{"formula": "tetragonal MoB₂", "sg": "I4₁/amd, No. 141", "xc": "DFT (PBEsol)", "bulk modulus [GPa]": 330, "observed": "MoB2 (R-3m): bulk modulus 299 GPa (powder, synchrotron XRD in a diamond anvil cell)"}
{"formula": "monoclinic K₆Hg₃O", "sg": "C2/m, No. 12", "case": "pressure: 3 GPa", "xc": "DFT (r2SCAN)", "softest optical mode frequency at q = 0 (negative if unstable) [cm^-1]": 23.15}
{"formula": "rhombohedral CrWCl₆", "sg": "R3̄, No. 148", "xc": "HISS", "remark": "not the ground state", "total magnetic moment per atom [μ_B/atom]": 0.00}
{"formula": "Mg2SiO4", "sg": "Fd-3m", "xc": "optB88-vdW", "formation energy per atom [eV per atom]": -3.04, "observed": "formation enthalpy -513.3 kcal/mol (spinel, 298 K)"}
{"formula": "Ge4RuP4", "sg": "P1", "case": "+3% biaxial strain in the (001) plane", "xc": "DFT (PBEsol)", "E(ε) − E(0) [meV atom⁻¹]": 20.64, "mean biaxial stress (tension positive) [GPa]": 5.905}
{"formula": "GdGa3O6", "sg": "R3", "case": "-1.2% uniaxial strain along [0001]", "xc": "DFT (PBEsol)", "remark": "without LO-TO splitting", "highest Γ-point phonon frequency [cm^-1]": 672}
{"formula": "hexagonal RbZnSb", "sg": "P6̄m2, No. 187", "case": "using the RbZnAs cell parameters", "xc": "DFT (r2SCAN)", "mean nearest-neighbor separation [angstrom]": 2.852, "average of the 3 shortest interatomic distances from the Sb site [angstrom]": 2.441}
{"formula": "rhombohedral CsNaLiSb", "sg": "R3m, No. 160", "xc": "DFT (r2SCAN)", "remark": "doubtful", "harmonic mean of the directional hole effective masses [m0]": 0.557}
{"formula": "monoclinic In₆TeS₅", "sg": "Cm, No. 8", "xc": "HSE06+D3(BJ)", "effective mass of electrons [m0]": 0.16}
{"formula": "tetragonal MgCu₂SbS₄", "sg": "I4̄2m, No. 121", "xc": "DFT (PBEsol)", "volume per atom [A^3/atom]": 20.8}
{"formula": "rhombohedral MgCN₂", "sg": "R3̄m, No. 166", "xc": "DFT (r2SCAN)", "softest optical mode frequency at q = 0 (negative if unstable) [cm^-1]": 260.7, "direction-averaged optical dielectric constant": 3.208, "long-wavelength refractive index n∞ averaged over polarisation directions": 1.791, "refractive index difference ne − no": 0.505}
{"formula": "rhombohedral Ba₂SrW₂O₉", "sg": "R3̄m, No. 166", "xc": "r2SCAN+D3(BJ)", "remark": "doubtful: it includes the strain energy of another functional's geometry", "mixing energy relative to Ba₃W₂O₉ and Sr₃W₂O₉ in the R3̄m structure [meV atom⁻¹]": -6.902}
{"formula": "tetragonal Ta₃Mo₂Rh", "sg": "P4/mmm, No. 123", "xc": "DFT (PBEsol)", "bulk modulus [GPa]": 248}
{"formula": "tetragonal W₂IrCo", "sg": "I4/mmm, No. 139", "xc": "DFT (PBEsol)", "formation energy per atom [eV per atom]": -0.14}
{"formula": "NbGaF6", "sg": "P312", "case": "+1.6% biaxial strain in the (0001) plane", "xc": "DFT (PBEsol)", "volumetric mass density [g/cm³]": 3.034, "mean nearest-neighbor separation [angstrom]": 1.993, "shortest F–neighbor distance in the first coordination shell [angstrom]": 1.906, "longest center-to-vertex distance in the F coordination polyhedron [angstrom]": 1.906, "(0001) out-of-plane strain [%]": -1.542}
{"formula": "monoclinic ZnHgSeTe", "sg": "Cm, No. 8", "xc": "DFT (PBEsol)", "volumetric mass density [g/cm³]": 6.939, "mean nearest-neighbor separation [angstrom]": 2.573, "length of lattice vector a [angstrom]": 7.417, "b-axis length [angstrom]": 4.301, "lattice constant c [angstrom]": 14.18, "conventional unit cell angle β [degrees]": 90.03}
{"formula": "ilmenite LiNbO₃", "case": "biaxial ε∥ = +2%, (112̄0) plane", "xc": "DFT (PBEsol)", "E(ε) − E(0) [meV atom⁻¹]": 3.940, "mean biaxial stress (tension positive) [GPa]": 2.736}
{"formula": "orthorhombic Ti₃Ir₂NiGa₂Al", "sg": "Amm2, No. 38", "xc": "DFT (r2SCAN)", "volumetric mass density [g/cm³]": 9.527, "mean nearest-neighbor separation [angstrom]": 2.541, "length of lattice vector a [angstrom]": 3.006, "b-axis length [angstrom]": 12.35, "lattice constant c [angstrom]": 7.075, "average of the 11 shortest interatomic distances from the Ni site [angstrom]": 2.617}
{"formula": "Ge2Si", "sg": "I-4m2", "case": "+4.5% shear strain between [001] and [110]", "xc": "GFN1-xTB (tight binding)", "E(ε) − E(0) [meV atom⁻¹]": 6.755, "stress in shear [GPa]": 2.020}
{"formula": "Mg4IrAuSn2", "sg": "P-6m2", "xc": "PET-OMAD-S (machine-learned potential)", "polycrystalline shear modulus in the Voigt-Reuss-Hill approximation [GPa]": 26.70, "modulus of elasticity (Hill average) [GPa]": 72.14, "stiffness matrix element C11 [GPa]": 138.4, "stiffness matrix element C12 [GPa]": 107.3, "stiffness matrix element C13 [GPa]": 27.98, "stiffness matrix element C33 [GPa]": 138.5}
{"formula": "tetragonal YSi₂TaO₈", "sg": "I4̄m2, No. 119", "xc": "DFT (r2SCAN)", "volume per atom [A^3/atom]": 11.0}
{"formula": "B2 RuAl", "sg": "Pm3̄m, No. 221", "case": "-3.6% [001] uniaxial strain", "xc": "DFT (PBEsol)", "product of resistivity and electron mean free path in the ab plane [10⁻¹⁶ Ω m²]": 5.793, "ρ0 × λ (∥ c) [10⁻¹⁶ Ω m²]": 4.998, "E(ε) − E(0) [meV atom⁻¹]": 14.06, "uniaxial stress (+ tensile, − compressive) [GPa]": -9.763}
{"formula": "Ga2Al2PSbAs2", "sg": "Fmm2", "xc": "DFT (r2SCAN)", "static εr": 12.2}
{"formula": "rhombohedral ordered In₀.₅Ga₀.₅S", "sg": "R3m, No. 160", "xc": "HSE06+D3(BJ)", "softest optical mode frequency at q = 0 (negative if unstable) [cm^-1]": 25.82}
{"formula": "coesite (SiO2)", "sg": "C2/c", "xc": "DFT (r2SCAN)", "softest optical mode frequency at q = 0 (negative if unstable) [cm^-1]": 79.53, "direction-averaged optical dielectric constant": 2.538, "long-wavelength refractive index n∞ averaged over polarisation directions": 1.593, "observed": "refractive index 1.595 (coesite, at 589 nm, mean index, natural mineral); SiO2 (α-quartz, P3121): electronic permittivity 2.4"}
{"formula": "tetragonal Sr₃In₂O₆", "sg": "I4/mmm, No. 139", "xc": "DFT (PBEsol)", "volume per atom [A^3/atom]": 15.6}
{"formula": "monoclinic Sc₂Te₂Se", "sg": "Cc, No. 9", "case": "under +4.5% shear between [010] and [001]", "xc": "hybrid DFT (HSE06)", "mean nearest-neighbor separation [angstrom]": 2.771, "shortest Sc–neighbor distance in the first coordination shell [angstrom]": 2.683, "longest center-to-vertex distance in the Sc coordination polyhedron [angstrom]": 3.110}
{"formula": "tetragonal Ti₅S₄", "sg": "I4/m, No. 87", "xc": "hybrid DFT (HSE06)", "volume per atom [A^3/atom]": 16.1}
{"formula": "cubic ZrO₂", "xc": "SCAN", "volume per atom [A^3/atom]": 11.0, "observed": "volume 11.34 Å³/atom (diffraction)"}
{"formula": "monoclinic Zn₆S₃Te₂Se", "sg": "C2, No. 5", "xc": "DFT (r2SCAN)", "direction-averaged optical dielectric constant": 6.469, "long-wavelength refractive index n∞ averaged over polarisation directions": 2.543}
{"formula": "tetragonal MnIr₃", "sg": "P4/mmm, No. 123", "case": "biaxial ε∥ = +1.5%, (110) plane", "xc": "PBEsol+DMFT", "remark": "not the ground state", "long-time d-shell moment in the paramagnet (maximum over sites) [Bohr magnetons]": 1.865, "largest instantaneous d-shell moment m_inst [Bohr magnetons]": 2.685, "quasiparticle mass enhancement 1/Z": 2.620}
{"formula": "trigonal RbScS₂", "sg": "P3̄m1, No. 164", "xc": "DFT (PBEsol)", "softest optical mode frequency at q = 0 (negative if unstable) [cm^-1]": 72.89, "mean κ_lat (T = 300 K) [W/m·K]": 4.483, "lattice thermal conductivity perpendicular to the c axis at 300 K [W/m·K]": 5.165, "c-axis κ_lat at 300 K [W/m·K]": 3.118, "direction-averaged lattice contribution to the thermal conductivity at 300 K with every element isotopically pure [W/m·K]": 4.508}